NaYbS2 (R-3m): theory against experiment

Net moment: calculated: vdW-DF2 0.193 μB/atom; r2SCAN+rVV10 0 μB/atom; revTPSS 0.22 μB/atom; rVV10 0.19 μB/atom; r2SCAN 0 μB/atom | expt.: 0.4 μB (saturation moment per atom, in a saturating field, in the basal plane, high-field magnetization)
Lattice constant c: calculated: PBEsol 19.69 Å; RPBE 20.26 Å; r2SCAN 19.77 Å; BEEF-vdW 19.84 Å; LAK 19.52 Å; PBE 19.89 Å; r2SCAN+D3 19.3 Å; r2SCANh 19.64 Å; PBE0 19.82 Å; rev-vdW-DF2 19.69 Å; revTPSS 19.79 Å; HSE06 19.83 Å; vdW-DF3-opt2 19.69 Å; LDA 19.34 Å | expt.: 19.91 Å (α-NaFeO2 type, X-ray diffraction); 20 Å (diffraction)